DFT results

Compound  Space group  measured  Method  Average volume per atom [Å3/atom]
AgBiP2S6  P-1  volume 21.67 Å³/atom (293 K, diffraction)  vdW-DF3-opt2  21.7
cesium silver bismuth chloride double perovskite  -  volume 31.43 Å³/atom (293 K, diffraction)  SCAN  31.3
vanadyl molybdate (VMoO5)  #85  volume 13.30 Å³/atom (diffraction)  revTPSS  14.0
Ba2CoWO6  #225  volume 13.33 Å³/atom (diffraction)  r2SCAN+U  13.4